DFT results

r2SCAN+rVV10 run on SiCCl3F3 (C2/m, No. 12) finished: mean atomic volume = 20.1 Å³/atom; vs experiment: volume = 21.24 Å³/atom (diffraction)
r²SCAN run on IrMoNb2 (P4/mmm, No. 123) finished: mean atomic volume = 16.4 Å³/atom
r2SCAN+rVV10 run on Pb2Ba5I2 (Cmce, No. 64) finished: mean atomic volume = 46.1 Å³/atom
r²SCAN run on Pd5TiP (P4/mmm, No. 123) finished: mean atomic volume = 14.9 Å³/atom
r2SCAN+rVV10 run on C18H8Cl2F3N5O2 (P-1) finished: mean atomic volume = 11.7 Å³/atom
r2SCAN+U run on ReCe4Br5 (C2/m, No. 12) finished: mean atomic volume = 34.7 Å³/atom
r²SCAN run on IrRh2RuLa6 (R3, No. 146) finished: mean atomic volume = 29.4 Å³/atom
r²SCAN run on Na3CuH4 (Pmn21) finished: mean atomic volume = 13.5 Å³/atom